First-principles data

Compound, Symmetry, System, Theory, Remark, Result, measured
CeCu2Ge2, I4/mmm, +2.25% biaxial strain in the (001) plane, DFT (PBE), -, highest spin moment of any atom 0.589 μB; strain energy 7.551 meV atom⁻¹; mean in-plane normal stress in the tension-positive convention 2.909 GPa, "unstrained CeCu2Ge2 (I4/mmm): ordered moment = 0.77 μB (polycrystal, for Ce, 1.5 K, neutron powder diffraction)"
NaLiV2O6, C2/c, -, PBE+U, -, highest spin moment of any atom 0.000 μB, -
MnLaAs, Amm2, -, DFT (PBE), -, highest spin moment of any atom 3.330 μB, -
Sn2MnSr2O7, P-42_1m, -, r2SCAN meta-GGA, -, highest spin moment of any atom 4.440 μB, -
Cr4FeMgO8, Imm2, uniaxial strain ∥ [100]: -1.5%, DFT (PBE), -, highest spin moment of any atom 3.422 μB; strain energy 1.601 meV atom⁻¹; uniaxial stress (tension positive) -2.955 GPa, -
Mo2VNa2O8, P-1, -, PBE+U, -, highest spin moment of any atom 2.620 μB, -
PdIrGd2Si2, Pmc2_1, -, PBE+U, -, highest spin moment of any atom 6.920 μB, -
RuSc2LaO6, R3, -, r2SCAN meta-GGA, -, highest spin moment of any atom 0.625 μB, -
V5In3O14, P31m, -, r2SCAN meta-GGA, -, highest spin moment of any atom 0.000 μB, -
rhodochrosite (MnCO3), R-3c, -1.5% biaxial strain in the (10-10) plane, DFT (PBE), -, highest spin moment of any atom 4.384 μB; strain energy 2.591 meV atom⁻¹; mean in-plane normal stress in the tension-positive convention -2.401 GPa, "unstrained MnCO3 (calcite, R-3c): ordered moment = 5 μB (for Mn)"
barium ferroniobate, Amm2, antiferromagnetic order between adjacent (001) planes, DFT (PBEsol), -, highest spin moment of any atom 3.772 μB, -
iron monosilicide, P6_3/mmc, NiAs-type starting geometry, DFT (PBE), doubtful, highest spin moment of any atom 0.598 μB, -
vanadium oxymonochloride, P2/c, -, HSE06 hybrid DFT, -, highest spin moment of any atom 1.794 μB, "ordered moment = 1.3 μB (monoclinic low-temperature phase, P112/n, for V, 2 K, neutron powder diffraction)"
FeLa2CaO6, R-3, uniaxial strain ∥ [0001]: +0.5%, DFT (PBEsol), -, highest spin moment of any atom 1.731 μB; strain energy 0.156 meV atom⁻¹; uniaxial stress (tension positive) 0.875 GPa, -
MnTiO3, R3c, -2.25% biaxial strain in the (0001) plane, r2SCAN meta-GGA, -, highest spin moment of any atom 4.288 μB, "unstrained MnTiO3 (R3c): ordered moment = 3.9 μB (for Mn, 2 K, neutron diffraction)"
natisite-type lithium vanadyl silicate, -, -, PBE+U, -, highest spin moment of any atom 1.030 μB, "ordered moment = 0.55 μB (powder, for V, 1.5 K, polarised neutron diffraction)"